DFT results

[LAK] TiHf2N3 (No. 164), neutral vacant Hf site (Va_{Hf}) (site 1 of 2), cell size N_atoms = 48: average DOS within approximately ±0.4 eV of the Fermi level = 0.309 states/eV per atom
[MACE-MPA-0 (machine-learned potential)] ScGdO3 (No. 62), (100) facet, 5.8 Å thick film: surface energy per unit area = 1.21 J m⁻²
[PBEsol+D3] ordered Mg0.5Cd0.25Zn0.25O (No. 156), (11-20) facet, 8.4 Å thick film: calculated electronic band gap = 1.47 eV
[HSE03] YN, (001)-oriented film, ~7 Å thick, outermost Y replaced by Sc: calculated smallest direct gap = 1.012 eV
[DFT (LDA)] SnHfSe2Te2 (No. 6), atomically thin sheet, layer count 1 (remark: doubtful): average DOS within approximately ±0.2 eV of the Fermi level = 0.229 states/eV per atom
[DFT-PBEsol] TaNbN2 (Pmm2), C substituting for N (site 2 of 4), 1 in 12: substitution energy = 1.89 eV
[DFT-PBEsol] Lu3YO3S3 (No. 6): electron band mass = 0.70 m_e
[DFT-r2SCAN] L10 PtPd, neutral Pt antisite on the Pd site (Pt_{Pd}), 32-atom simulation cell, Pd-rich chemical potentials (remark: doubtful: it includes the strain energy of another functional's geometry): formation energy E_f = 0.08 eV
[DFT (LDA)] half-Heusler NiScSb (No. 216), neutral Sc interstitial (Sc_{i}), supercell size: 24 atoms, reference: pure elements (remark: doubtful): formation energy E_f = 2.40 eV
[DFT-PBE] GaAlNP (R3m), (11-20) surface, 7.1 Å film: valence band maximum below the vacuum level = 5.40 eV
[SevenNet-l3i5+D3(BJ) (machine-learned potential)] ordered W0.25Mo0.75SeS0.5Te0.5 (No. 6): mean atomic volume = 20.4 Å^3/atom
[PET-MAD-S 1.6 (machine-learned potential)] Al2BAs3 (No. 156): formation energy from the elements = -0.24 eV atom⁻¹
[PET-OMAD-S (machine-learned potential)] Zr4CN3 (R-3m): mean atomic volume = 12.0 Å^3/atom
[TPSS] Pb3C2Ge (No. 156): average DOS within approximately ±0.4 eV of the Fermi level = 0.236 states/eV per atom
[DFT-PBE] Cu (No. 225), (001) facet, 3.6 Å thick film: mean nearest-neighbor separation = 2.503 Å, slab thickness between the outermost nuclei = 1.723 Å, smallest interatomic separation = 2.503 Å
[DFT-PBE] SiO2 (No. 9), (010) facet, 4.4 Å thick film: surface energy per unit area = 0.55 J m⁻² [experimental value: SiO2 (amorphous): mean surface energy 0.26 J/m² (siloxane (Si-O-Si) surface)]
[DFT-PBE] Pt3Se4Te2 (No. 12), (100) facet, 13.4 Å thick film: average DOS within approximately ±0.2 eV of the Fermi level = 0.391 states/eV per atom
[DFT-PBEsol] chalcopyrite ZnSiP2 (I-42d), (110) surface, 7.6 Å film: calculated electronic band gap = 0.84 eV [experimental value: bulk ZnSiP2 (chalcopyrite, I-42d): band gap 2.17 eV]
[DFT-PBE] PbSnGeSiO8 (No. 3): formation energy from the elements = -1.51 eV atom⁻¹
[DFT-PBE] zinc-blende GaSb (No. 216), Sn substituting for Sb (Sn_{Sb}), 1-in-16 replacement: lattice parameter along the a axis = 6.217 Å, avg. dopant–NN distance (4 neighbors) = 2.652 Å, relative change in mean atomic volume = -0.070 %
[DFT-PBE] face-centered cubic Ag (remark: doubtful): average DOS within approximately ±0.4 eV of the Fermi level = 0.288 states/eV per atom
[DFT-PBE] In3La (No. 221) (remark: doubtful): ⟨vF⟩ = 4.827 10⁵ m/s
[DFT-PBEsol] AgPtMg2 (No. 123), (110) facet, 6.6 Å thick film (remark: doubtful): average DOS within approximately ±0.2 eV of the Fermi level = 0.399 states/eV per atom
[LDA+SOC] hcp Ru (P63/mmc), (0001) surface, 6.4 Å film: average DOS within approximately ±0.2 eV of the Fermi level = 0.958 states/eV per atom
[HSE06@PBE] Ga2Al2P3As (Pmm2): calculated maximum bandgap in the neighbourhood of the Fermi energy = 2.050 eV, calculated HOMO-LUMO energy gap ΔEHL = 2.050 eV
[Tersoff (force field)] cubic GaN, (110) facet, 14.6 Å thick film: surface energy per unit area = 2.04 J m⁻²
[DFT (LDA)] GaBAs2 (R3m), (11-20) surface, 5.5 Å film: electron work function = 5.11 eV
[DFT-PBE] hcp Hf (No. 194), (10-10) facet, 11.1 Å thick film: surface energy per unit area = 1.87 J m⁻²
[DFT-PBEsol] Ta2O5 (No. 55), Cl substituting for O (Cl_{O}) (site 1 of 3), 1-in-20 replacement: substitution energy = 3.40 eV
[HSE06@PBE] InBr (Cmcm), sheet, 3 layers: calculated electronic band gap = 1.75 eV [experimental value: InBr (Cmcm): band gap 2.13 eV (an indirect exciton gap, at 2 K, by wavelength-modulated absorption, on a single crystal)]
[PBE+D3(BJ)] ordered In0.5Ga0.5Se (No. 164), atomically thin sheet, layer count 1 (remark: doubtful): CBM depth below vacuum = 4.45 eV
[rev-vdW-DF2] ZrHf2Se6 (No. 12), atomically thin sheet, layer count 1: valence band maximum below the vacuum level = 5.73 eV